First-principles data

| Formula | Symmetry | Case | Theory | Remark | Result | experiment |
|---|---|---|---|---|---|---|
| WSSe | - | free-standing 2D crystal | DFT-LDA | doubtful | ionization potential 6.03 eV | - |
| VCo6Ge3Si3 | P6mm | - | PW91 | - | density of states within about 0.4 eV of the Fermi energy 0.732 states/eV per atom; degree of spin polarisation around E_F 2.86 %; largest single-site spin moment (m_max) 0.564 Bohr magnetons | - |
| Ruddlesden-Popper Sr2SnO4 | I4/mmm | -1.6% biaxial strain in the (110) plane | GGA-PBEsol | - | calculated minimum direct band gap 3.364 eV | unstrained Sr2SnO4 (Cmce): optical gap = 4.6 eV (roughly, at an unstated temperature, by optical absorption) |
| Ag2CdMnCl6 | R3 | - | HSE03 | - | calculated bandgap energy 3.17 eV | - |